Ti2CAs in P63/mmc by r2SCAN -> compression modulus 182 GPa
Ga<sub>2</sub>Pt<sub>2</sub>Zn in P-3m1 by r2SCAN+rVV10, from the Fermi surface -> mean free-carrier plasma frequency ω<sub>pl</sub> 6.67 eV
SrZnSn in P63/mmc by r2SCAN -> volume per atom 28.2 Å3/atom
Sr4CaO5 in C2/m by r2SCAN0 -> formation enthalpy -2.99 eV/atom
RuP4 in C2221 by r2SCAN -> mean sound velocity (Debye average) 5.39 km/s, highest acoustic velocity v<sub>max</sub> over all propagation directions 9.24 km/s, minimum sound velocity over all directions 3.81 km/s, longitudinal acoustic impedance of the polycrystalline aggregate 38.9 MRayl, minimum lattice thermal conductivity at 300 K (Cahill model) 1.25 W m-1 K-1
As<sub>2</sub>CdK<sub>4</sub> in R-3m by HSE06+D3 -> calculated bandgap energy 1.36 eV
Cr<sub>6</sub>Ta<sub>7</sub> in R-3m by r2SCAN -> magnetization M 0.02 μB per atom
mercury(II) molybdate in C2/c by r2SCAN+rVV10 -> volume per atom 13.4 Å3/atom [experiment: volume 13.58 Å³/atom (diffraction)]
CuO<sub>4</sub>Sr in P-1, (0 1 1) facet by r2SCAN+U -> surface energy γ 0.38 J/m^2
CrTe<sub>4</sub>TiV in Cm by r2SCAN -> shear modulus μ 33 GPa, Young modulus 82 GPa
sanmartinite (zinc tungstate), temperature: 300, mass of: Zn, mass: 183.8 by Boltzmann equation in r2SCAN, with Zn's mass set to 183.8 -> off-diagonal share of the phonon thermal conductivity at 300 K from r2SCAN Boltzmann transport with one atomic species assigned a different mass 7.98 %, r2SCAN BTE 4ph share of heat-carrying phonon scattering at T = 300 K with mass substitution on one element 10.5 %, phonon mean free path at 50% cumulative lattice thermal conductivity at 300 K (BTE, r2SCAN, one element's mass changed) 8.5 nm, κ<sub>L</sub> along a at 300 K (BTE, r2SCAN, one element's mass modified) 3.83 W m-1 K-1, κ<sub>L</sub> along b at 300 K (r2SCAN, phonon BTE, modified mass for one element) 2.22 W m-1 K-1, phonon thermal conductivity in the c direction at 300 K from the BTE with r2SCAN force constants and one element assigned a different mass 5.75 W m-1 K-1
Cs<sub>2</sub>Mg<sub>3</sub>P<sub>4</sub>Sn in Cm by HSE06 -> calculated direct band gap 0.78 eV
magnesium zirconate in R3c by HSE06, of the electrons alone, at long wavelengths -> birefringence Δn 0.031, refraction index 1.952
GaO<sub>4</sub>ScZn in P4<sub>1</sub>22, gap: G0W0 by the Bethe-Salpeter equation (on r2SCAN's bands, from G0W0's gap) -> calculated excitation energy of the lowest bright exciton (using the G0W0 quasiparticle gap) 5.40 eV
CaF<sub>4</sub>Mg in C2/c, (0 1 0) facet by r2SCAN -> surface energy γ 0.62 J/m^2
CrGeO<sub>4</sub> in Cmmm by r2SCAN -> maximum local moment m<sub>max</sub> 1.82 μ_B, net magnetization 0.41 T, absolute spin polarisation at the Fermi level 100 %, energy of the lowest non-ferromagnetic order relative to the ferromagnetic state 19 meV per magnetic atom
Sr3Ta2O8 in C2/c, (22-1) surface by r2SCAN -> surface energy γ 0.65 J/m^2
Er<sub>2</sub>Ni<sub>2</sub>Sn in P4/mbm by r2SCAN -> ξ<sub>clean</sub> (r²SCAN) 3031 nm, r2SCAN London penetration depth λ<sub>L</sub> in the clean limit 55 nm, λ<sub>ep</sub>⟨(ħω)²⟩ with the r²SCAN functional 70 meV², ω<sub>ln</sub> 11.7 meV
Ba2Cu(AsO4)2 in C2/m by Boltzmann equation in r2SCAN+U -> κ<sub>C</sub>/(κ<sub>P</sub> + κ<sub>C</sub>) at T = 300 K (r2SCAN+U phonon BTE) 10.00 %, mean phonon Γ/ω at 300 K (r2SCAN+U BTE) 3.10 %
wurtzite cadmium telluride in P6<sub>3</sub>mc by r2SCAN+rVV10 -> crystal density 5.75 g/cc, decomposition energy ΔE<sub>d</sub> (compound minus competing phases) -285 meV per atom, E<sub>coh</sub> 2.43 eV/atom [experiment: density 5.9 g/cm³ (wurtzite, 300 K); CdTe (β, F-43m): cohesive energy 2.08 eV per atom (298 K)]
Hg<sub>2</sub>MgTe<sub>3</sub> in Cc by AMSET without the carriers' screening of phonons (r2SCAN's bands fitted to HSE06's, with spin-orbit coupling) -> AMSET-calculated electron mobility μ<sub>e</sub> at 300 K 567 cm²/(V s), AMSET-calculated power factor (PF) at 300 K, maximised over electron concentration 2.5 μW/(cm K²), Seebeck coefficient calculated with AMSET at 300 K and an electron concentration of 10¹⁹ cm⁻³ -60 μV/K, peak n-type ZT at 300 K with an assumed lattice thermal conductivity 0.07, AMSET-calculated n-type mobility at 300 K along the axis with the second-highest mobility 567 cm²/(V s), 1/τ<sub>POP</sub> (electrons, pure crystal, 300 K) 36.2 per ps
RbSe<sub>2</sub>Tb in R-3m by HSE06 (remark: 4f levels left out) -> calculated direct band gap 3.54 eV
Mg2HgCdSe4 in I-42m by r2SCAN+rVV10 with independent particles and HSE06's gap, at long wavelengths -> independent-particle birefringence Δn in the long-wavelength limit 0.007, long-wavelength refractive index (IPA) 2.39
Bi<sub>2</sub>CaO<sub>5</sub> in Pbca, (0 1 1) facet by r2SCAN+rVV10 (remark: may be polar) -> surface energy γ 0.98 J/m^2